Computed values

crystal	symmetry	theory	remark	computed band gap [eV]	experiment
monoclinic TiSi17N24	Pm	HSE	-	4.02	-
orthorhombic perovskite TbCoO3	-	r2SCANh	4f levels left out	2.44	-
trigonal CaGe4O9	P321	HSE	-	5.13	-
rhombohedral CrTi3S8	R-3m	r2SCAN+rVV10	-	0.00	-
tetragonal YZnAsO	P4/nmm	HSE	-	1.80	band gap = 1.9 eV (optical)
β-GaS	-	an optimally tuned hybrid with spin-orbit coupling	-	2.82	band gap = 2.5 eV
Bi14MoO24	P1	HSE	-	3.80	-
triclinic Bi14CrO24	P1	r²SCAN	-	2.40	-